First-principles data

compound & symmetry & case & theory & remark & result & measured \\
\hline
alpha-lithium metagallate & R-3m & uniaxial strain ε = +2.4% along [11-20] & r2SCAN & - & electron effective mass 0.41 m_0 & - \\
CsCl-type LiAg & - & - & optB86b-vdW & - & density of electronic states g(E) within roughly 0.2 eV on either side of the Fermi level 0.292 states/eV per atom; average Fermi velocity 9.237 10⁵ m/s & - \\
tetragonal TiHfS4 & P-4m2 & - & r²SCAN+SOC & - & theoretical band gap 0.50 eV & - \\
kesterite copper zinc tin selenide & - & +3% equibiaxial strain in (100) & SevenNet-0 (machine-learned potential) & - & atomic volume 24.3 Å3/atom & unstrained Cu2ZnSnSe4 (I-42m): volume = 22.93 Å³/atom (diffraction) \\
tetragonal silicon(IV) oxide & I41/amd & uniaxial strain ε = -0.8% along [100] & BKS (force field) & - & lowest ω_opt(Γ) (< 0 if imaginary) 393.7 cm^-1 & - \\
hexagonal AuLuGe & P63mc & uniaxial strain ε = -0.75% along [11-20] & revPBE & doubtful & density of electronic states g(E) within roughly 0.2 eV on either side of the Fermi level 0.147 states/eV per atom & - \\
TiN & Fm-3m & on the lattice of ZrN & PBE & - & elastic tensor component C44 122.4 GPa; Poisson's ratio (Voigt–Reuss–Hill average) 0.148; longitudinal wave velocity of the polycrystalline aggregate 6.764 km s⁻¹; transverse sound velocity vt of the polycrystalline aggregate 4.347 km s⁻¹; Debye temperature (elastic) 620.1 K & unstrained TiN (B1, Fm-3m): Debye temperature = 636 K (calorimetric, computed per mole of metal atoms, not per mole of all atoms, low-temperature specific heat); unstrained TiN (cubic, Fm-3m): Poisson's ratio = 0.19 \\
SnGeSiN4 & Pm & - & PBEsol & doubtful & harmonic average of the effective mass of holes over crystal directions 3.020 m_0 & - \\